Calculated properties

Ba₂SrCu₆Al₃ in No. 12
functional: rMS-RPBEl
computed band gap Eg: 0.0 eV

ordered Y₂Si₀.₅Ge₀.₅S in No. 119
functional: rev-vdW-DF2
computed band gap Eg: 0.0 eV

In3AsS2Se4 in Cm
functional: LDA
computed band gap Eg: 0.4 eV

delafossite AgAlO₂ in No. 166, +0.75% (101̄0) biaxial strain
functional: GW (G0W0 from HSE06)
computed band gap Eg: 3.2 eV
experiment: unstrained AgAlO2 (3-layer polytype, R-3m): band gap 3.2 eV (powder, diffuse reflectance)

3R-MoS₂
functional: RS-DDH
computed band gap Eg: 1.4 eV

Al₃NP₂ in No. 156, -2% (0001) biaxial strain
functional: TPSS
computed band gap Eg: 0.2 eV

ordered Ba₀.₂Ca₀.₈Te in No. 12
functional: r2SCAN
computed band gap Eg: 1.9 eV

ordered Cs₁.₅K₀.₅Te in No. 115
functional: PBEsol
computed band gap Eg: 1.8 eV